Computed values

At the DFT-LDA level, RuPt (P4/mmm, tetragonal) (+3.6% shear strain between [100] and [001]) (remark: without LO-TO splitting) shows an ω_max(Γ) of 225 cm⁻¹. At the DFT-LDA level, SrCd3O4 (Pm-3m, cubic) (on the lattice of Cd3HgO4) (remark: without LO-TO splitting) shows an ω_max(Γ) of 507 cm⁻¹. At the r2SCAN meta-GGA level, Ti4Pt4PbSi3 (I-42m) (remark: without LO-TO splitting) shows an ω_max(Γ) of 359 cm⁻¹. According to r2SCAN meta-GGA, SrCaNI (P6_3mc, hexagonal) (remark: without LO-TO splitting) has an ω_max(Γ) of 445 cm⁻¹. At the PET-MAD-S 1.6 (machine-learned potential) level, MgCd2Zn3O6 (P3m1, trigonal) (remark: without LO-TO splitting) shows an ω_max(Γ) of 619 cm⁻¹. At the r2SCAN meta-GGA level, Nb4VCrC2N4 (Cm, monoclinic) (+3% biaxial strain in the (100) plane) (remark: without LO-TO splitting) shows an ω_max(Γ) of 609 cm⁻¹. At the r2SCAN meta-GGA level, B2 TiCo (Pm-3m) (+1% biaxial strain in the (110) plane) (remark: without LO-TO splitting) shows an ω_max(Γ) of 243 cm⁻¹. At the DFT (PBEsol) level, BaLa3 (P4/mmm) (remark: without LO-TO splitting) shows an ω_max(Γ) of 102 cm⁻¹. According to r2SCAN meta-GGA, BaSr3O4 (Pm-3m) (remark: without LO-TO splitting) has an ω_max(Γ) of 304 cm⁻¹. According to DFT (PBEsol), CoSi (Pnma, orthorhombic) (+2.4% biaxial strain in the (001) plane, other dimensions held) (remark: without LO-TO splitting) has an ω_max(Γ) of 420 cm⁻¹. In the lab, unstrained CoSi (P213) shows a highest zone-centre phonon of 420 cm⁻¹ (single crystal, infrared reflectivity). According to r2SCAN meta-GGA, GaAl6P4As3 (R3m, rhombohedral) (+2% biaxial strain in the (11-20) plane) (remark: without LO-TO splitting) has an ω_max(Γ) of 454 cm⁻¹. According to HSE06 hybrid DFT, cubic spinel Ge3N4 (remark: without LO-TO splitting) has an ω_max(Γ) of 877 cm⁻¹. In the lab, Ge3N4 (Fd-3m) shows a highest zone-centre phonon of 856 cm⁻¹ (powder, Raman spectroscopy). According to r2SCAN meta-GGA, ScS2 (C2/m, monoclinic) (remark: without LO-TO splitting) has an ω_max(Γ) of 531 cm⁻¹. According to DFT (PBEsol), Sc3S2 (R-3m) (+4.5% shear strain between [11-20] and [0001]) (remark: without LO-TO splitting) has an ω_max(Γ) of 360 cm⁻¹. According to r2SCAN meta-GGA, VWAuPt (Pmmm, orthorhombic) (on the lattice of VWRhPt) (remark: without LO-TO splitting) has an ω_max(Γ) of 257 cm⁻¹. According to DFT (PBEsol), AgBiSF2 (Cmcm, orthorhombic) (remark: without LO-TO splitting) has an ω_max(Γ) of 390 cm⁻¹. According to MACE-MPA-0 (machine-learned potential), TaNbCN (Imm2) (remark: without LO-TO splitting) has an ω_max(Γ) of 517 cm⁻¹. According to DFT (PBEsol), KRbTl2O2 (Cm) (-1.6% biaxial strain in the (010) plane) (remark: without LO-TO splitting) has an ω_max(Γ) of 362 cm⁻¹. At the r2SCAN meta-GGA level, Ru2Cu2Zn3Cd (Fmmm, orthorhombic) (remark: without LO-TO splitting) shows an ω_max(Γ) of 286 cm⁻¹. At the r2SCAN meta-GGA level, CrB2 (R-3m) (on the lattice of MoB2) (remark: without LO-TO splitting) shows an ω_max(Γ) of 878 cm⁻¹. According to PET-OMat-S+D3(BJ) (machine-learned potential), MgHgS2 (Pmc2_1, orthorhombic) (remark: without LO-TO splitting) has an ω_max(Γ) of 358 cm⁻¹. According to DFT (PBEsol), CuNi5B6 (Cm, monoclinic) (remark: without LO-TO splitting) has an ω_max(Γ) of 785 cm⁻¹. At the r2SCAN+D3(BJ) level, MoSTe (Cm, monoclinic) (+3% uniaxial strain along [010], other dimensions held) (remark: without LO-TO splitting) shows an ω_max(Γ) of 407 cm⁻¹. At the r2SCAN meta-GGA level, In5N4Sb (R3m, rhombohedral) (remark: without LO-TO splitting) shows an ω_max(Γ) of 597 cm⁻¹. At the r2SCAN+D3(BJ) level, SICl (P1) (remark: without LO-TO splitting) shows an ω_max(Γ) of 476 cm⁻¹. According to DFT (PBEsol), NiGe (Pmmn) (remark: without LO-TO splitting) has an ω_max(Γ) of 277 cm⁻¹. According to r2SCAN meta-GGA, CdIn2HfO6 (R3, rhombohedral) (on the lattice of CdIn2GeO6) (remark: without LO-TO splitting) has an ω_max(Γ) of 711 cm⁻¹. At the SevenNet-0 (machine-learned potential) level, RbNaO (F-43m, cubic) (remark: without LO-TO splitting) shows an ω_max(Γ) of 192 cm⁻¹. According to HSE06 hybrid DFT, PdCuZn (I4mm) (on the lattice of PdAuZn) (remark: without LO-TO splitting) has an ω_max(Γ) of 143 cm⁻¹. At the HSE06 hybrid DFT level, filled β-cristobalite-type CsTaN2 (Fd-3m, cubic) (remark: without LO-TO splitting) shows an ω_max(Γ) of 1137 cm⁻¹. According to r2SCAN meta-GGA, Mn3Ga (Fm-3m) (remark: not the ground state; without LO-TO splitting) has an ω_max(Γ) of 228 cm⁻¹. At the DFT (PBEsol) level, OsPdAs (F-43m) (remark: without LO-TO splitting) shows an ω_max(Γ) of 245 cm⁻¹.